Calculated properties

compound, symmetry, functional, volume [Å³ per atom], experiment
HfSe2Cl12, Fdd2, r²SCAN+rVV10, 26.2, volume = 27.13 Å³/atom (diffraction)
tetragonal NbFe₅Al₄, "P4/mmm, tetragonal", DFT-r2SCAN, 12.9, -
monoclinic Sr₂LaNi₄Ga₂, "C2/m, monoclinic", DFT-r2SCAN, 20.6, -
KLiCdO2, C2/m, DFT-r2SCAN, 15.2, -
monoclinic Pb₃S₂Cl₂, "C2/m, monoclinic", r²SCAN+rVV10, 31.5, -
orthorhombic ZnBeSe₂, "Pmc2₁, orthorhombic", DFT-r2SCAN, 19.9, -
monoclinic RbTl₃F₆, "P2₁/c, monoclinic", DFT-r2SCAN, 20.5, -
Fe10OF19, P1, r²SCAN+U, 12.1, -
tetragonal CeNi₉In₂, "P4/mbm, tetragonal", DFT-r2SCAN, 13.5, -
tetragonal MgTiRhIn, "P4mm, tetragonal", DFT-r2SCAN, 17.7, -
mooihoekite (Cu₉Fe₉S₁₆), -, DFT-r2SCAN, 17.4, volume = 17.74 Å³/atom (diffraction)
orthorhombic Ag₄ZnGa, "Pnma, orthorhombic", DFT-r2SCAN, 16.4, -
monoclinic Ba₄AsSeI₂, "P2/m, monoclinic", r²SCAN+rVV10, 39.7, -
orthorhombic Sr₂GeS₄, "Pnma, orthorhombic", r²SCAN+rVV10, 28.4, -
monoclinic Ta₂VS₆, "C2/m, monoclinic", r²SCAN+rVV10, 20.0, -
monoclinic Cs₃CeEr₂S₆, "C2/m, monoclinic", r²SCAN+rVV10, 29.1, -
tetragonal TaGeSi, "P4/nmm, tetragonal", DFT-r2SCAN, 16.1, -
monoclinic CuGeSe₃, "C2/m, monoclinic", r²SCAN+rVV10, 22.9, -
monoclinic NaLiZrSe₃, "P2₁/m, monoclinic", DFT-r2SCAN, 23.8, -
tetragonal Sc₄FeCo, "P4/mmm, tetragonal", DFT-r2SCAN, 19.4, -
tetragonal Sr₅Cd₃, "I4/mcm, tetragonal", DFT-r2SCAN, 39.4, volume = 39.42 Å³/atom (diffraction)
monoclinic Ba₁₆Re₆O₃₇, "C2/m, monoclinic", DFT-r2SCAN, 16.1, -
monoclinic C₄H₉N₇, "P2₁/m, monoclinic", r²SCAN+rVV10, 8.7, "volume = 9.42 Å³/atom (273 K, diffraction)"
monoclinic CaAuSi₂, "P2₁/m, monoclinic", DFT-r2SCAN, 19.6, -
Zr8Pd3Cu, P4/mmm, DFT-r2SCAN, 19.9, -
trigonal LiPt₂CdGa₂, "P-3m1, trigonal", DFT-r2SCAN, 15.7, -
C4H14Br2N2NiO6, P21/c, r²SCAN+U+rVV10, 9.6, "volume = 9.97 Å³/atom (293 K, diffraction)"
hexagonal CaRh₆Sn₃Si, "P-6m2, hexagonal", DFT-r2SCAN, 17.1, -
rhombohedral KPtF₆, "R-3m, rhombohedral", DFT-r2SCAN, 14.8, -
La4As2S9, Pbcn, r²SCAN+rVV10, 25.1, -
orthorhombic RbPdPaTe₃, "Cmcm, orthorhombic", r²SCAN+rVV10, 32.0, -
hexagonal Cr₄AlC₂P, "P-6m2, hexagonal", DFT-r2SCAN, 11.2, -